Q: What does HSE06+D3 give for alpha-nitrogen [Pa-3, No. 205] (remark: doubtful: two programs disagree under rev-vdW-DF2)?
A: The cell parameter a is 5.546 Å.
Measurements on it find a = 5.66 Å (cubic, cryogenic solid).

Task: estimate the PBE result for kagome LuMn6Sn6 [P6/mmm].
Answer: cell parameter a 5.434 Å and cell length c 8.960 Å
In experiments on LuMn6Sn6 (P6/mmm), a = 5.507, c = 8.994 Å.

Q: What does r2SCAN give for SrAgAs [P-6m2]?
A: The cell parameter a is 4.491 Å, the cell length c is 4.350 Å, the crystallographic density Dx is 5.908 g/cc, the nearest-neighbor distance averaged over all atoms is 2.857 Å and the shortest interatomic distance involving Ag is 2.593 Å.

Q: What does HSE06 give for Ga4Al2AsSb5 [C2]?
A: The cell parameter a is 13.56 Å, the b-axis lattice constant is 6.067 Å, the cell length c is 8.585 Å, the crystallographic density Dx is 5.038 g/cc, the nearest-neighbor distance averaged over all atoms is 2.578 Å and the β (conventional cell) is 108.5 deg.

Task: estimate the PBEsol result for In4As3PS4 [Cm, No. 8].
Answer: cell parameter a 7.911 Å, b-axis lattice constant 7.610 Å, cell length c 9.059 Å, crystallographic density Dx 5.548 g/cc, nearest-neighbor distance averaged over all atoms 2.522 Å and β (conventional cell) 112.2 deg

Q: What does PBEsol give for V2GaS4 (vanadium gallium sulfide) [I4_1/amd, No. 141] (-1% uniaxial strain along [110])?
A: The cell parameter a is 6.981 Å, the cell length c is 10.02 Å, the crystallographic density Dx is 4.080 g/cc, the nearest-neighbor distance averaged over all atoms is 2.313 Å, the min. V–1NN distance is 2.403 Å and the longest V bond length in the first coordination shell is 2.414 Å.

Q: What does r2SCAN give for Y2Ag2MgGa2 intermetallic [P-1, No. 2] (C2/m order)?
A: The cell parameter a is 4.553 Å, the b-axis lattice constant is 5.621 Å, the cell length c is 6.631 Å, the crystallographic density Dx is 6.247 g/cc and the nearest-neighbor distance averaged over all atoms is 2.739 Å.

Q: What does r2SCAN give for LaY3Si4 (lanthanum yttrium silicide) [Pm, No. 6] (Amm2 order with 39% unlike pairs)?
A: The cell parameter a is 4.420 Å, the b-axis lattice constant is 6.454 Å, the cell length c is 6.762 Å, the crystallographic density Dx is 4.717 g/cc and the nearest-neighbor distance averaged over all atoms is 2.744 Å.

Task: estimate the r2SCAN result for Ni5GeSi [P4/mmm, No. 123] (+2% biaxial strain in the (110) plane).
Answer: cell parameter a 3.628 Å, cell length c 6.257 Å, crystallographic density Dx 7.955 g/cc, nearest-neighbor distance averaged over all atoms 2.349 Å, min. Ni–1NN distance 2.282 Å and longest Ni bond length in the first coordination shell 2.768 Å

Task: estimate the r2SCAN result for WMo2CrC4 (tungsten molybdenum chromium carbide) [Amm2, No. 38].
Answer: cell parameter a 2.880 Å, b-axis lattice constant 5.558 Å, cell length c 9.923 Å, crystallographic density Dx 9.950 g/cc and nearest-neighbor distance averaged over all atoms 2.136 Å

Q: What does r2SCAN give for LiYbAg2Sb2 (lithium ytterbium silver antimonide) [P-3m1, No. 164] (+3% biaxial strain in the (0001) plane)?
A: The cell parameter a is 4.727 Å, the cell length c is 7.120 Å, the crystallographic density Dx is 7.704 g/cc, the nearest-neighbor distance averaged over all atoms is 2.915 Å, the min. Li–1NN distance is 2.946 Å and the longest Li bond length in the first coordination shell is 2.946 Å.

Task: estimate the HSE06+D3 result for CB4Cl6O [R3m, No. 160] (at 1 GPa).
Answer: cell parameter a 10.81 Å, cell length c 7.326 Å, crystallographic density Dx 1.908 g/cc, nearest-neighbor distance averaged over all atoms 1.609 Å, min. Cl–1NN distance 1.738 Å and longest Cl bond length in the first coordination shell 1.745 Å
Measurements on CB4Cl6O (R3m) at ambient pressure find a = 11.15, c = 7.586 Å (292 K, diffraction).